Computed values

In experiments on BaSi2 (Pnma), the smallest direct gap is 1.39 eV (film, 500 nm, 295 K, direct absorption edge from photocurrent spectrum). HSE03 predicts that SrSi2-type barium disilicide (under 3 GPa pressure) has a calculated minimum direct band gap of 0.226 eV. r2SCAN gives Ge<sub>2</sub>Se<sub>5</sub> in C2/m a formation energy per atom of -0.04 eV/atom. r2SCAN gives Al<sub>2</sub>Ga<sub>2</sub>N<sub>7</sub>Y<sub>3</sub> in R3m a formation energy per atom of -1.08 eV/atom. rMS-RPBEl gives Al<sub>6</sub>Mg<sub>2</sub>N in Fm-3m (lattice parameters set to Mg<sub>2</sub>Sc<sub>6</sub>N values) a N(E) within ~0.2 eV of E<sub>F</sub> of 0.365 states/eV per atom. In experiments on C6H4Br2O2Se (Pc) at ambient pressure, the volume is 13.96 Å³/atom (120 K, diffraction). CHGNet 0.3.0+D3(BJ) (machine-learned potential) predicts that C6H4Br2O2Se in Pc (at 1.5 GPa) has an atomic volume of 12.1 Å3/atom. PBEsol gives Ag<sub>2</sub>O<sub>4</sub>Sc in I4<sub>1</sub>/a an atomic volume of 11.3 Å3/atom. r2SCAN gives V6Ru7 in R-3m (+0.75% uniaxial strain along [0001]) a N(E) within ~0.4 eV of E<sub>F</sub> of 1.037 states/eV per atom, an E<sub>strain</sub> of 0.514 meV/atom and a uniaxial stress (+ tensile, − compressive) of 2.197 GPa. r2SCAN predicts that CdCuO<sub>2</sub> in I-42d has a D<sub>calc</sub> of 6.298 g/cm3, an average distance from each atom to its closest neighbor of 2.016 Å, a cell parameter a of 4.738 Å, a unit-cell edge length c of 9.768 Å and an average distance from the Cu site to its 4 nearest neighbors of 1.950 Å. HSE06 predicts that MoPdTaTi in P4mm has a N(E) within ~0.2 eV of E<sub>F</sub> of 0.486 states/eV per atom and a Fermi velocity averaged over the Fermi surface of 5.063 10⁵ m/s. LDA gives ZrTiO4 in C2/m an atomic volume of 12.5 Å3/atom. HSE06 gives ScSe<sub>4</sub> in P4/mcc a calculated E<sub>gap</sub> of 0.00 eV. LDA gives LaNiCoSn2 in P4/nmm (remark: doubtful: it includes the strain energy of another functional's geometry) a formation energy per atom of -0.49 eV/atom.